| Formula | Symmetry | Case | measured | Theory | Remark | Result |
|---|---|---|---|---|---|---|
| CuAu | #123 | keeping the NiCu lattice | - | DFT-PBEsol | - | density of states within about 0.2 eV of the Fermi level 0.199 states/eV per atom; mean Fermi velocity 12.89 10⁵ m/s; Drude plasma energy (mean over directions) 9.101 eV; Drude plasma energy (in the basal plane) 8.654 eV; Drude plasma energy (along c) 9.936 eV; resistivity times mean free path, ρλ (mean over directions) 7.830 10⁻¹⁶ Ω m² |
| GaIn2As3 | #164 | - | - | DFT (LDA) | doubtful | density of states within about 0.2 eV of the Fermi level 0.500 states/eV per atom |
| Ba2N | #166 | -1.2% (0001) biaxial strain | - | r²SCAN+D4 | - | density of states within about 0.2 eV of the Fermi level 0.539 states/eV per atom; mean Fermi velocity 3.066 10⁵ m/s |
| Mo2WNb | #65 | - | - | DFT-PBE | - | density of states within about 0.2 eV of the Fermi level 0.459 states/eV per atom; mean Fermi velocity 7.054 10⁵ m/s |
| TiMoCu2 | P4mm | - | - | DFT-PBEsol | - | density of states within about 0.2 eV of the Fermi level 1.049 states/eV per atom; mean Fermi velocity 2.136 10⁵ m/s; Drude plasma energy (mean over directions) 3.464 eV; Drude plasma energy (in the basal plane) 3.578 eV; Drude plasma energy (along c) 3.224 eV; resistivity times mean free path, ρλ (mean over directions) 11.31 10⁻¹⁶ Ω m² |
| ZrHf2C2N | #164 | - | - | DFT-r2SCAN | - | density of states within about 0.2 eV of the Fermi level 0.152 states/eV per atom |
| fluorite-type CoSi2 | Fm-3m | +0.75% uniaxial strain along [001] | unstrained CoSi2 (Fm-3m): plasma energy 5.8 eV (optical) | DFT-PBEsol | - | density of states within about 0.2 eV of the Fermi level 0.340 states/eV per atom; mean Fermi velocity 7.512 10⁵ m/s; Drude plasma energy (mean over directions) 6.428 eV; Drude plasma energy (in the basal plane) 6.408 eV; Drude plasma energy (along c) 6.467 eV; resistivity times mean free path, ρλ (mean over directions) 9.296 10⁻¹⁶ Ω m² |
| rhombohedral Sb | - | P = 0.5 GPa | - | DFT-r2SCAN | doubtful | density of states within about 0.2 eV of the Fermi level 0.072 states/eV per atom |
| MoTiN | #119 | - | - | RPBE | - | density of states within about 0.2 eV of the Fermi level 0.604 states/eV per atom |
| fluorite-type GeO2 | - | - | - | WC+SOC | doubtful | density of states within about 0.2 eV of the Fermi level 0.028 states/eV per atom |
| ordered MoGe0.5Si1.5 | #99 | - | - | DFT-PBE | - | density of states within about 0.2 eV of the Fermi level 0.107 states/eV per atom |
| hcp Ag | - | +3% [1-100] uniaxial strain, lateral dimensions fixed | unstrained Ag (Fm-3m): plasma energy 9.01 eV | PBE+rVV10L | - | density of states within about 0.2 eV of the Fermi level 0.289 states/eV per atom; mean Fermi velocity 12.96 10⁵ m/s; Drude plasma energy (mean over directions) 8.951 eV; resistivity times mean free path, ρλ (mean over directions) 8.477 10⁻¹⁶ Ω m² |
| YTi2N | #194 | - | - | DFT-PBE | - | density of states within about 0.2 eV of the Fermi level 1.088 states/eV per atom |
| VNbB | #156 | - | - | DFT-PBEsol | - | density of states within about 0.2 eV of the Fermi level 0.753 states/eV per atom; mean Fermi velocity 3.311 10⁵ m/s; Drude plasma energy (mean over directions) 4.478 eV; Drude plasma energy (in the basal plane) 4.905 eV; Drude plasma energy (along c) 3.469 eV; resistivity times mean free path, ρλ (mean over directions) 9.038 10⁻¹⁶ Ω m² |
| MoTiTaP3 | #156 | - | - | DFT-PBEsol | - | density of states within about 0.2 eV of the Fermi level 0.382 states/eV per atom; shear modulus (Hill average) 113.6 GPa; Young's modulus (Hill average) 285.0 GPa; elastic constant C11 268.1 GPa; elastic constant C12 113.6 GPa; elastic constant C13 159.8 GPa |
| NbTi3CN3 | #99 | - | - | DFT (LDA) | - | density of states within about 0.2 eV of the Fermi level 0.397 states/eV per atom |
| MoZr3N4 | P-6m2 | on the lattice of HfZr3N4 | - | DFT (LDA) | - | density of states within about 0.2 eV of the Fermi level 0.566 states/eV per atom |
| RuAu | P-6m2 | - | - | DFT-r2SCAN | - | density of states within about 0.2 eV of the Fermi level 1.485 states/eV per atom; mean Fermi velocity 3.328 10⁵ m/s; shear modulus (Hill average) 56.77 GPa; Young's modulus (Hill average) 157.3 GPa; elastic constant C11 327.2 GPa; elastic constant C12 217.0 GPa |
| ZrN | #225 | keeping the TiN lattice | - | DFT-PBEsol | - | density of states within about 0.2 eV of the Fermi level 0.255 states/eV per atom; mean Fermi velocity 12.35 10⁵ m/s; Drude plasma energy (mean over directions) 10.54 eV; resistivity times mean free path, ρλ (mean over directions) 5.615 10⁻¹⁶ Ω m² |
| In3Pd2 | #164 | - | - | WC | - | density of states within about 0.2 eV of the Fermi level 0.288 states/eV per atom |
| Al3Ti | #65 | keeping the CuAl3 lattice | - | DFT-PBEsol | - | density of states within about 0.2 eV of the Fermi level 0.523 states/eV per atom; mean Fermi velocity 4.705 10⁵ m/s; Drude plasma energy (mean over directions) 5.666 eV; resistivity times mean free path, ρλ (mean over directions) 9.956 10⁻¹⁶ Ω m² |
| ordered Cd0.5Zn0.5 | #227 | - | - | r²SCAN+rVV10 | - | density of states within about 0.2 eV of the Fermi level 0.330 states/eV per atom; mean Fermi velocity 15.96 10⁵ m/s |
| Al3Pt2 | #164 | [0001] axis strained uniaxially by +0.5% | - | DFT-PBEsol | - | density of states within about 0.2 eV of the Fermi level 0.172 states/eV per atom; Drude plasma energy (mean over directions) 5.414 eV; Drude plasma energy (in the basal plane) 5.888 eV; Drude plasma energy (along c) 4.313 eV; resistivity times mean free path, ρλ (mean over directions) 17.26 10⁻¹⁶ Ω m²; resistivity times mean free path, ρλ (in the basal plane) 14.57 10⁻¹⁶ Ω m² |
| Cu | Fm-3m | +1.6% biaxial strain in the (001) plane | unstrained Cu (Fm-3m): plasma energy 8.8 eV (by fitting optical data), plasma energy 9.3 eV (bulk, Drude parameter), plasma energy 9.3 eV (optical constants) | DFT-r2SCAN | - | density of states within about 0.2 eV of the Fermi level 0.286 states/eV per atom; mean Fermi velocity 11.39 10⁵ m/s; Drude plasma energy (mean over directions) 9.225 eV; Drude plasma energy (in the basal plane) 9.235 eV; Drude plasma energy (along c) 9.207 eV; resistivity times mean free path, ρλ (mean over directions) 6.626 10⁻¹⁶ Ω m² |